- Pb2ZrTiO6 (#99): r2SCAN (remark: doubtful) mean electron mass 0.90 electron masses
- Ge3Si3N8 (#6), +3% uniaxial strain along [100]: CHGNet 0.3.0 (machine-learned potential) volume 12 Å³ per atom
- RuCoPdSi6 (#156): optB86b-vdW density of states within about 0.2 eV of the Fermi level 0.333 states/eV per atom
- Ge7Si3 (#160), at 2 GPa: rSCAN calculated band gap 0.7 eV
- CdZnSe2 (#156): PBE0 calculated smallest direct gap 2.189 eV [experiment: CdZnSe2 (alloy, F-43m): band gap = 2.1 eV (experimental value quoted from Adachi's 2009 compilation)]
- ZrSi5Ge6 (C2): PET-OMAD-S (machine-learned potential) lowest optical phonon at the zone centre (negative if imaginary) 25.41 cm⁻¹
- TaN (#186): optB86b-vdW density of states at the Fermi level 0.220 states/eV per atom, mean Fermi velocity 2.616 10⁵ m/s, energy relative to the P-62m structure 448.7 meV/atom
- TaNb2N3 (#38): PBEsol volume 11 Å³ per atom
- chalcopyrite CdSnAs2 (#122): PBEsol bulk modulus 55 GPa
- LaLuCu2O4 (C2/m): SevenNet-0 (machine-learned potential) volume 16 Å³ per atom
- BaCaHf2O6 (P4/mmm), at 3 GPa: PBE lattice constant a 5.861 Å, lattice constant c 4.139 Å, density 7.363 g/cm³, mean distance to the nearest neighbour 2.240 Å, mean distance from the Ba site to its 12 nearest neighbours 2.947 Å
- Zr2TiGeO8 (#8), +1% biaxial strain in the (100) plane: PBE0 calculated smallest direct gap 5.861 eV
- TiNiSi (F-43m): PBEsol energy of formation -0.8 eV per atom
- InGaAl4N6 (#156), +2.4% biaxial strain in the (11-20) plane: PBEsol mean electron mass 0.26 electron masses
- HgPSe3 (#12): SevenNet-l3i5 (machine-learned potential) (remark: doubtful: it includes the strain energy of another functional's geometry) energy of formation -0.1 eV per atom
- InAlPAs (Pmm2), -2% uniaxial strain along [100]: PBE hole mass (harmonic mean over directions) 0.190 m_e